DFT results

DFT (PBE) gives In [I4/mmm] a near-Fermi-level density of states (DOS, window half-width ≈ 0.2 eV) of 0.469 states/eV per atom and a mean Fermi velocity ⟨v<sub>F</sub>⟩ of 14.35 10⁵ m/s.

DFT (PBEsol) predicts that TiTa<sub>2</sub>Al intermetallic [P4/mmm, tetragonal] (in the unit cell of TiW<sub>2</sub>Al) has a near-Fermi-level density of states (DOS, window half-width ≈ 0.2 eV) of 0.951 states/eV per atom, a mean Fermi velocity ⟨v<sub>F</sub>⟩ of 3.076 10⁵ m/s, a direction-averaged ω<sub>p</sub> of 4.676 eV, a free-carrier plasma energy in the ab plane of 4.423 eV, a Drude plasma energy ħω_p along the c axis of 5.144 eV and a direction-averaged ρλ of 8.813 10⁻¹⁶ Ω m².

revPBE predicts that delta-TiH2 [Fm-3m] has a near-Fermi-level density of states (DOS, window half-width ≈ 0.2 eV) of 0.590 states/eV per atom and a mean Fermi velocity ⟨v<sub>F</sub>⟩ of 1.883 10⁵ m/s.

PW91 predicts that B19 WIr [Pmma] has a near-Fermi-level density of states (DOS, window half-width ≈ 0.2 eV) of 0.608 states/eV per atom and a mean Fermi velocity ⟨v<sub>F</sub>⟩ of 5.901 10⁵ m/s.

DFT (PBE) gives B2 ruthenium monoaluminide (at p = 6 GPa) a near-Fermi-level density of states (DOS, window half-width ≈ 0.2 eV) of 0.786 states/eV per atom and a mean Fermi velocity ⟨v<sub>F</sub>⟩ of 5.584 10⁵ m/s.

DFT (PBE) predicts that δ-titanium(III) nitride (+1.2% strain applied along the [001] axis) has a near-Fermi-level density of states (DOS, window half-width ≈ 0.2 eV) of 0.432 states/eV per atom, a mean Fermi velocity ⟨v<sub>F</sub>⟩ of 6.915 10⁵ m/s, a direction-averaged ω<sub>p</sub> of 7.615 eV, a free-carrier plasma energy in the ab plane of 7.652 eV, a Drude plasma energy ħω_p along the c axis of 7.540 eV and a direction-averaged ρλ of 6.053 10⁻¹⁶ Ω m². Experiment gives unstrained TiN (Fm-3m) a plasma energy of 7 eV.

DFT (PBE) gives AgCu2In [P-6m2] a near-Fermi-level density of states (DOS, window half-width ≈ 0.2 eV) of 0.343 states/eV per atom.

PW91 predicts that hcp elemental lead has a near-Fermi-level density of states (DOS, window half-width ≈ 0.2 eV) of 0.568 states/eV per atom and a mean Fermi velocity ⟨v<sub>F</sub>⟩ of 10.09 10⁵ m/s.

DFT (PBEsol) predicts that Ti<sub>2</sub>CN [P4/mmm, tetragonal] has a near-Fermi-level density of states (DOS, window half-width ≈ 0.2 eV) of 0.307 states/eV per atom, a mean Fermi velocity ⟨v<sub>F</sub>⟩ of 6.095 10⁵ m/s, a VRH shear modulus G of 213.5 GPa, an isotropic Young's modulus in the Voigt–Reuss–Hill (VRH) scheme of 512.4 GPa, an elastic stiffness constant C<sub>11</sub> of 560.2 GPa and an elastic stiffness constant C<sub>12</sub> of 168.4 GPa. As measured, Ti2CN (alloy, Fm-3m) has a Young's modulus of 430 GPa (sound velocity).

DFT (r2SCAN) gives Heusler LiNi<sub>2</sub>Sn a near-Fermi-level density of states (DOS, window half-width ≈ 0.2 eV) of 0.603 states/eV per atom and a mean Fermi velocity ⟨v<sub>F</sub>⟩ of 5.385 10⁵ m/s.

DFT (LDA) predicts that the hafnium molybdenum silicide HfMoSi [P3m1, trigonal] has a near-Fermi-level density of states (DOS, window half-width ≈ 0.2 eV) of 0.516 states/eV per atom and a mean Fermi velocity ⟨v<sub>F</sub>⟩ of 4.443 10⁵ m/s.

DFT (PBE) gives the zirconium titanium nitride ZrTi<sub>2</sub>N<sub>3</sub> [P-3m1, trigonal] a near-Fermi-level density of states (DOS, window half-width ≈ 0.2 eV) of 0.353 states/eV per atom.

DFT (PBE) gives B2 cobalt monoaluminide a near-Fermi-level density of states (DOS, window half-width ≈ 0.2 eV) of 0.429 states/eV per atom, a mean Fermi velocity ⟨v<sub>F</sub>⟩ of 2.838 10⁵ m/s, a VRH shear modulus G of 109.7 GPa, an isotropic Young's modulus in the Voigt–Reuss–Hill (VRH) scheme of 273.6 GPa, an elastic stiffness constant C<sub>11</sub> of 280.5 GPa and an elastic stiffness constant C<sub>12</sub> of 130.1 GPa. Experiment gives it a Young's modulus of 294 GPa (B2).

PW91 gives LaRuGa [P4/nmm] (on the lattice of LaRuSi) a near-Fermi-level density of states (DOS, window half-width ≈ 0.2 eV) of 0.860 states/eV per atom.

DFT (PBE) gives LaRh2B2C [I4/mmm] a near-Fermi-level density of states (DOS, window half-width ≈ 0.2 eV) of 0.365 states/eV per atom.

DFT (PBE) gives Mo<sub>2</sub>NbCN<sub>2</sub> [I4mm, tetragonal] a near-Fermi-level density of states (DOS, window half-width ≈ 0.2 eV) of 0.547 states/eV per atom.

DFT (PBE) gives Rh<sub>2</sub>CuAl intermetallic [Pmm2, orthorhombic] a near-Fermi-level density of states (DOS, window half-width ≈ 0.2 eV) of 0.590 states/eV per atom and a mean Fermi velocity ⟨v<sub>F</sub>⟩ of 4.314 10⁵ m/s.

WC predicts that LaSi<sub>2</sub>Ge<sub>2</sub> [P-3m1, trigonal] (in the unit cell of LaAl<sub>2</sub>Ge<sub>2</sub>) has a near-Fermi-level density of states (DOS, window half-width ≈ 0.2 eV) of 0.563 states/eV per atom.

DFT (PBEsol) gives Pt [Fm-3m] (-2.4% uniaxial strain along [110]) a near-Fermi-level density of states (DOS, window half-width ≈ 0.2 eV) of 1.738 states/eV per atom, a mean Fermi velocity ⟨v<sub>F</sub>⟩ of 4.401 10⁵ m/s, a direction-averaged ω<sub>p</sub> of 8.961 eV, a direction-averaged ρλ of 3.504 10⁻¹⁶ Ω m², an E(ε) − E(0) of 6.253 meV per atom and a uniaxial stress (+ tensile, − compressive) of -6.434 GPa. Experimentally, unstrained Pt (Fm-3m) has a plasma energy of 5.15 eV (Drude fit by eye to infrared optical constants).

DFT (LDA) gives the strontium copper silicide SrCu<sub>2</sub>Si<sub>2</sub> [I4/mmm, tetragonal] a near-Fermi-level density of states (DOS, window half-width ≈ 0.2 eV) of 0.315 states/eV per atom.

vdW-DF predicts that TaAl intermetallic [P4/mmm, tetragonal] has a near-Fermi-level density of states (DOS, window half-width ≈ 0.2 eV) of 0.373 states/eV per atom and a mean Fermi velocity ⟨v<sub>F</sub>⟩ of 5.247 10⁵ m/s.

DFT (LDA) gives ScPd3 [Pm-3m] (on the lattice of TiPd3) a near-Fermi-level density of states (DOS, window half-width ≈ 0.2 eV) of 0.668 states/eV per atom and a mean Fermi velocity ⟨v<sub>F</sub>⟩ of 3.789 10⁵ m/s.

DFT (PBEsol) gives LiMg2P2 [I4/mmm] a near-Fermi-level density of states (DOS, window half-width ≈ 0.2 eV) of 0.356 states/eV per atom, a direction-averaged ω<sub>p</sub> of 3.796 eV, a free-carrier plasma energy in the ab plane of 3.711 eV, a Drude plasma energy ħω_p along the c axis of 3.962 eV, a direction-averaged ρλ of 18.87 10⁻¹⁶ Ω m² and a resistivity–mean free path product in the basal plane of 19.67 10⁻¹⁶ Ω m².

DFT (PBEsol) predicts that L12 Au<sub>3</sub>Cu has a near-Fermi-level density of states (DOS, window half-width ≈ 0.2 eV) of 0.315 states/eV per atom, a mean Fermi velocity ⟨v<sub>F</sub>⟩ of 8.176 10⁵ m/s, a direction-averaged ω<sub>p</sub> of 6.966 eV and a direction-averaged ρλ of 10.83 10⁻¹⁶ Ω m².

DFT (r2SCAN) predicts that B11 TiAu [P4/nmm] has a near-Fermi-level density of states (DOS, window half-width ≈ 0.2 eV) of 0.491 states/eV per atom, a mean Fermi velocity ⟨v<sub>F</sub>⟩ of 4.238 10⁵ m/s, a direction-averaged ω<sub>p</sub> of 4.087 eV, a free-carrier plasma energy in the ab plane of 4.528 eV, a Drude plasma energy ħω_p along the c axis of 3.016 eV and a direction-averaged ρλ of 13.99 10⁻¹⁶ Ω m².

DFT (PBE) predicts that rutile-type iridium(IV) oxide (ε<sub>biax</sub> = +2.4% in the (001) plane) has a near-Fermi-level density of states (DOS, window half-width ≈ 0.2 eV) of 0.534 states/eV per atom, an E(ε) − E(0) of 16.59 meV per atom and an average in-plane normal stress (+ tensile, − compressive) of 9.661 GPa.

vdW-DF-cx predicts that fluorite-type cobalt disilicide [Fm-3m, cubic] (at p = 10 GPa) has a near-Fermi-level density of states (DOS, window half-width ≈ 0.2 eV) of 0.329 states/eV per atom and a mean Fermi velocity ⟨v<sub>F</sub>⟩ of 7.679 10⁵ m/s.

DFT (PBEsol) predicts that TaIrRh<sub>2</sub> intermetallic [P4/mmm, tetragonal] (in the unit cell of TaIrCo<sub>2</sub>) has a near-Fermi-level density of states (DOS, window half-width ≈ 0.2 eV) of 0.392 states/eV per atom and a mean Fermi velocity ⟨v<sub>F</sub>⟩ of 6.471 10⁵ m/s.

DFT (PBE) predicts that gamma-titanium monoaluminide (ε<sub>biax</sub> = +3% in the (001) plane) has a near-Fermi-level density of states (DOS, window half-width ≈ 0.2 eV) of 0.957 states/eV per atom, a mean Fermi velocity ⟨v<sub>F</sub>⟩ of 3.556 10⁵ m/s, a direction-averaged ω<sub>p</sub> of 4.652 eV, a free-carrier plasma energy in the ab plane of 4.827 eV, a Drude plasma energy ħω_p along the c axis of 4.278 eV and a direction-averaged ρλ of 9.085 10⁻¹⁶ Ω m².

DFT (LDA) predicts that NiAs-type SnCu (+2% strain applied along the [0001] axis) has a near-Fermi-level density of states (DOS, window half-width ≈ 0.2 eV) of 0.324 states/eV per atom, a mean Fermi velocity ⟨v<sub>F</sub>⟩ of 11.60 10⁵ m/s and an E(ε) − E(0) of 2.721 meV per atom.

RPBE predicts that PtCuAl<sub>4</sub> intermetallic [I422, tetragonal] has a near-Fermi-level density of states (DOS, window half-width ≈ 0.2 eV) of 0.378 states/eV per atom.

DFT (LDA) predicts that NbCo<sub>2</sub>Al intermetallic [P4/mmm, tetragonal] has a near-Fermi-level density of states (DOS, window half-width ≈ 0.2 eV) of 0.707 states/eV per atom and a mean Fermi velocity ⟨v<sub>F</sub>⟩ of 3.927 10⁵ m/s.